SiC [Amm2, No. 38], +3% (001) biaxial strain, out-of-plane dimension fixed; DFT-PBEsol (remark: without LO-TO splitting); maximum zone-center phonon frequency (no LO-TO splitting): 837 1/cm [measured: unstrained SiC (3-layer polytype, F-43m): highest zone-centre phonon 795 cm⁻¹ (Raman)]
ZnSiN2 [P3m1, No. 156], +1.2% (0001) biaxial strain; PBE0@PBE; theoretical band gap: 2.82 eV
Ti5Nb [Pmmm, No. 47], -1.2% (010) biaxial strain; DFT-PBE; longest Ti bond length in the first coordination shell: 3.033 Å; lattice strain perpendicular to the (010) planes: 2.222 %
TiRuPt2Si8 [P2/m, No. 10], P = 4 GPa; DFT-r2SCAN; theoretical band gap: 0.00 eV
NbVO5 [Cm, No. 8], -3.6% (001) biaxial strain, out-of-plane dimension fixed; DFT-PBEsol; strain energy: 46.40 meV atom⁻¹; average in-plane stress (tensile positive): -16.20 GPa
ordered In0.25Ga0.25Al0.5N [P-42m, No. 111], P = 7.5 GPa; DFT-HSE06; theoretical min. direct gap: 3.242 eV
CsW2O6 [Fd-3m, No. 227]; AM05; density of states N(E) averaged over approximately EF ± 0.4 eV: 0.505 states/eV per atom
anatase TiO2, uniaxial strain ε = -1.5% along [001]; Buckingham (force field) (remark: without LO-TO splitting); maximum zone-center phonon frequency (no LO-TO splitting): 821 1/cm [measured: unstrained TiO2 (anatase, I41/amd): highest zone-centre phonon 639 cm⁻¹ (powder, Raman)]
ordered GaP0.2Sb0.8 [P4/mmm, No. 123]; DFT (LDA) (remark: doubtful); density of states N(E) averaged over approximately EF ± 0.2 eV: 0.460 states/eV per atom
ordered Mg0.4Zn0.6O [R3m, No. 160], -2.25% (11-20) biaxial strain, out-of-plane dimension fixed; DFT-PBEsol; mean nearest-neighbor separation: 1.943 Å; minimum distance from Zn to its nearest neighbors: 1.945 Å; longest Zn bond length in the first coordination shell: 1.953 Å
KInF4 [I-4m2, No. 119]; DFT-PBEsol; conduction-band effective mass: 0.70 m_e
Lu2ScInN4 [I-4m2]; PET-MAD-S 1.6+D3(BJ) (machine-learned potential); K0: 182 GPa
Ni7AuIn4 [P-6m2, No. 187], P = 12 GPa; PW91; density of states N(E) averaged over approximately EF ± 0.4 eV: 0.603 states/eV per atom
ZrPCl [P3m1, No. 156], -2.4% (0001) biaxial strain; r²SCAN+rVV10; strain energy: 11.85 meV atom⁻¹; average in-plane stress (tensile positive): -3.354 GPa
Hg2ZnSTe2 [P3m1, No. 156], in the unit cell of Cd2ZnSTe2; MACE-MPA-0+D3(BJ) (machine-learned potential); K0: 42 GPa
SrSc2NbO6 [R32]; DFT-r2SCAN; density of states N(E) averaged over approximately EF ± 0.2 eV: 0.456 states/eV per atom